{"formula": "Ba₃As₂O₆", "sg": "P-1, triclinic", "xc": "r2SCAN", "average volume per atom [Å^3/atom]": 18.9}
{"formula": "K₂WSe₄", "sg": "Pnma, orthorhombic", "xc": "r²SCAN+rVV10", "average volume per atom [Å^3/atom]": 30.8}
{"formula": "orthorhombic FeSi₂", "xc": "HSEsol", "average volume per atom [Å^3/atom]": 11.8, "experiment": "volume 12.54 Å³/atom (diffraction)"}
{"formula": "SrPb₃S₄", "sg": "Pm-3m, cubic", "xc": "r²SCAN+rVV10", "average volume per atom [Å^3/atom]": 26.5}
{"formula": "Zn₅Se₄S", "sg": "R3m, rhombohedral", "xc": "r2SCAN", "average volume per atom [Å^3/atom]": 22.1}
{"formula": "Au3PSe4", "sg": "P-3m1", "xc": "r2SCAN", "average volume per atom [Å^3/atom]": 33.7}
{"formula": "AlSbSe₃", "sg": "Pmc2₁, orthorhombic", "xc": "HSE06+D3", "average volume per atom [Å^3/atom]": 24.9}
{"formula": "Sr₄Ni₃C₅", "sg": "C2/m, monoclinic", "xc": "r2SCAN", "average volume per atom [Å^3/atom]": 17.7}
{"formula": "LiGdMo₂O₈", "sg": "P2/c, monoclinic", "xc": "r²SCAN+U", "average volume per atom [Å^3/atom]": 12.3}
{"formula": "LiCuO", "sg": "I4/mmm", "xc": "r2SCAN", "average volume per atom [Å^3/atom]": 11.2, "experiment": "volume 11.50 Å³/atom (diffraction)"}
{"formula": "half-Heusler TiPtSn", "xc": "r2SCAN", "average volume per atom [Å^3/atom]": 19.8, "experiment": "volume 19.48 Å³/atom (diffraction)"}
{"formula": "BeCdSn₂As₄", "sg": "I-4, tetragonal", "xc": "r2SCAN", "average volume per atom [Å^3/atom]": 25.1}
{"formula": "Zr₅ZnPb₃", "sg": "P6₃/mcm, hexagonal", "xc": "r2SCAN", "average volume per atom [Å^3/atom]": 22.0}
{"formula": "Mn₆Co₆Ga₃Ge", "sg": "R3m, rhombohedral", "xc": "r2SCAN", "average volume per atom [Å^3/atom]": 12.1}
{"formula": "Y4Pd15Bi", "sg": "P4/mmm", "xc": "r2SCAN", "average volume per atom [Å^3/atom]": 17.2}
{"formula": "Fe2Ni", "sg": "Cmcm", "xc": "r2SCAN", "average volume per atom [Å^3/atom]": 11.6}
{"formula": "TiV3", "sg": "P4/nmm", "xc": "r2SCAN", "average volume per atom [Å^3/atom]": 14.7}
{"formula": "scheelite-type NaReO₄", "xc": "r2SCAN", "average volume per atom [Å^3/atom]": 13.8}
{"formula": "double perovskite LiLa₂RuO₆", "xc": "r2SCAN", "average volume per atom [Å^3/atom]": 12.3, "experiment": "volume 12.20 Å³/atom (diffraction)"}
{"formula": "Hf3VMn8", "sg": "P3m1", "xc": "r2SCAN", "average volume per atom [Å^3/atom]": 15.4}
{"formula": "matlockite-type CaHBr", "xc": "r²SCAN+rVV10", "average volume per atom [Å^3/atom]": 19.3, "experiment": "volume 19.62 Å³/atom (diffraction)"}
{"formula": "RbLiMoO₄", "sg": "P6₃, hexagonal", "xc": "r2SCAN", "average volume per atom [Å^3/atom]": 17.9}
{"formula": "cubic RuSe₂", "xc": "r²SCANh", "average volume per atom [Å^3/atom]": 17.6, "experiment": "volume 17.42 Å³/atom (diffraction)"}
{"formula": "ScNi₂", "sg": "Fd-3m, cubic", "xc": "r2SCAN", "average volume per atom [Å^3/atom]": 13.4, "experiment": "volume 13.84 Å³/atom (diffraction)"}